Crystal	Space group	System	Method	Remark	Result	expt.
barium lithium copper silicide BaLiCuSi	#160	-	DFT (PBEsol)	-	cell volume per atom 21 Å³/atom	-
barium palladium bismuth oxide BaPdBiO6	#149	-	HSE06 hybrid DFT	-	cell volume per atom 16 Å³/atom	-
AuGaSe2	I-42d	-	PET-OMat-S (machine-learned potential)	-	formation enthalpy -0.3 eV/atom	-
Ti-Ni-Cu-Al compound TiNiCuAl	#187	-	DFT (PBEsol)	-	formation enthalpy -0.4 eV/atom	-
sodium chloride NaCl	-	ε_biax = +1.6% in the (110) plane	MVS	-	calculated E_g 6.5 eV	unstrained NaCl (Fm-3m): band gap = 8.5 eV
Ta-Nb-Au compound TaNbAu2	#123	-	MS0	-	formation enthalpy -0.2 eV/atom	-
In	#139	uniaxially strained by -0.8% along [110]	r2SCAN meta-GGA	-	density of electronic states g(E) within roughly 0.2 eV on either side of the Fermi level 0.409 states/eV per atom; average band velocity magnitude at E_F 16.45 10⁵ m/s; intraband plasma frequency ω_p (isotropic average) 10.67 eV; direction-averaged ρλ 7.367 10⁻¹⁶ Ω m²; energy difference ΔE with respect to the unstrained lattice 0.309 meV atom⁻¹; uniaxial tensile stress (negative in compression) -0.456 GPa	unstrained In (I4/mmm): plasma energy = 10.9 eV (unrestricted Drude plus two-Lorentz fit)
MgHg2Se2Te	#44	-	TM	doubtful: it includes the strain energy of another functional's geometry	formation enthalpy -0.4 eV/atom	-
Rh4S3OCl4	#156	-	rVV10	-	cell volume per atom 19 Å³/atom	-
Mg2AgInS4	Cm	-	r2SCAN meta-GGA	-	cell length a 14.78 angstrom; unit-cell parameter b 4.062 angstrom; length of lattice vector c 7.053 angstrom; ρ 3.528 g cm⁻³; mean distance to the closest neighbouring atom 2.443 angstrom; conventional unit-cell parameter β 117.4 degrees	-
Ni-Au-In compound Ni2AuIn	#123	constrained to the Pd2AuIn lattice	optPBE-vdW	doubtful	average band velocity magnitude at E_F 2.442 10⁵ m/s	-
calcium magnesium silicide CaMg3Si2	#224	-	r2SCAN meta-GGA	-	formation enthalpy -0.2 eV/atom	-
MgSc3Ru2	P4/mmm	-	OFR2	-	formation enthalpy -0.5 eV/atom	-
SrCuCl4	I4/mcm	-	PBEsol+DMFT	not the ground state	max. long-lived d moment (PM state) 0.907 μB; maximum instantaneous local moment of a d shell 0.957 μB	-
BaRhIrSn2	I-4m2	-	DFT (PBEsol)	-	lowest zone-centre optic mode frequency (negative when imaginary) 80.15 cm^-1; ρ_ph(300 K) in the ab plane 43.49 uOhm cm; c-axis resistivity due to electron-phonon scattering at room temperature 17.24 uOhm cm; dimensionless electron–phonon coupling λ_el-ph 0.308; electronic mean free path ℓ at room temperature 9.817 nm	-
niobium platinum molybdenum selenide NbPtMo2Se8	#25	-	HSE06+D3(BJ)	-	density of electronic states g(E) within roughly 0.4 eV on either side of the Fermi level 0.377 states/eV per atom	-